Computed values

[PBE] trigonal PbSi5C3Ge3 (space group P3m1): volume = 16 Å³/atom
[MACE-MPA-0 (machine-learned potential)] cubic ordered Cd0.5Zn0.5In2O4 (space group F-43m): volume = 14 Å³/atom
[PET-MAD-S 1.6 (machine-learned potential)] tetragonal RbAu4In2 (space group I4/mcm): volume = 24 Å³/atom; vs experiment: volume 23.06 Å³/atom (293 K, diffraction)
[PBE+D3(BJ)] HfZrBr3Cl3 (space group P31m), at 1.5 GPa: volume = 26 Å³/atom
[SevenNet-0 (machine-learned potential)] kesterite CZTSe: volume = 24 Å³/atom; vs experiment: Cu2ZnSnSe4 (I-42m): volume 22.93 Å³/atom (diffraction)
[MACE-MPA-0 (machine-learned potential)] monoclinic ordered In0.5Ga2.5N2As (space group Cm): volume = 16 Å³/atom
[PET-OMAD-S (machine-learned potential)] rhombohedral BiSe3 (space group R3m): volume = 25 Å³/atom
[PBE] CsAlO2 (space group Fd-3m), +1% biaxial strain in the (001) plane: volume = 18 Å³/atom; vs experiment: unstrained CsAlO2 (Fd-3m): volume 16.60 Å³/atom (diffraction)
[PBEsol] cubic CuNi4GaSe8 (space group F-43m): volume = 18 Å³/atom
[PET-MAD-S 1.6 (machine-learned potential)] Co2AlBi (space group P21): volume = 15 Å³/atom
[MACE-MPA-0 (machine-learned potential)] orthorhombic AgNi2Sn (space group Pmm2): volume = 15 Å³/atom
[PBE] hexagonal La4MgOS6 (space group P63mc), [0001] axis strained uniaxially by +1%: volume = 23 Å³/atom